DFT results

HSE06 hybrid DFT run on tetragonal BiCuOS (P4/nmm, #129) finished: calculated electronic band gap = 1.43 eV; vs experiment: band gap 1.07 eV (approximate)
HSE06 hybrid DFT run on orthorhombic As2Te5 (Fdd2, #43) finished: calculated electronic band gap = 1.42 eV
HSE06 hybrid DFT run on monoclinic B4C (Cm, #8) finished: calculated electronic band gap = 3.80 eV; vs experiment: B4C (R-3m): band gap 2.09 eV (optical measurements)
HSE06 hybrid DFT run on LiBeSb (P63mc) finished: calculated electronic band gap = 1.33 eV
r2SCAN meta-GGA run on tetragonal Al4Co5Ge (P4/mmm, #123) finished: calculated electronic band gap = 0.00 eV
r2SCAN+U run on MnFe2O4 (Imma) finished: calculated electronic band gap = 0.50 eV; vs experiment: MnFe2O4 (Fd-3m): optical gap 1.5 eV (nanostructure, 6 nm, diffuse reflectance)
r2SCAN meta-GGA run on Ti2SnN (P63/mmc) finished: calculated electronic band gap = 0.00 eV
r2SCAN meta-GGA run on tetragonal Co4Fe3Si (P4/mmm, #123) finished: calculated electronic band gap = 0.00 eV
r2SCAN meta-GGA run on monoclinic Ca2Ga3Pd (Cm, #8) finished: calculated electronic band gap = 0.00 eV
HSE06 hybrid DFT run on cubic Mg3NSb (Pm-3m, #221) finished: calculated electronic band gap = 1.43 eV; vs experiment: Mg3NSb (Pm-3m): smallest direct gap 1.3 eV (film, 295 K, optical absorption onset)
HSE06+D3 run on wurtzite CdTe finished: calculated electronic band gap = 1.72 eV; vs experiment: CdTe (P63mc): band gap 1.47 eV (film, UV-Vis absorption)
HSE06 hybrid DFT run on orthorhombic Al2SeTe2 (Imm2, #44) finished: calculated electronic band gap = 2.79 eV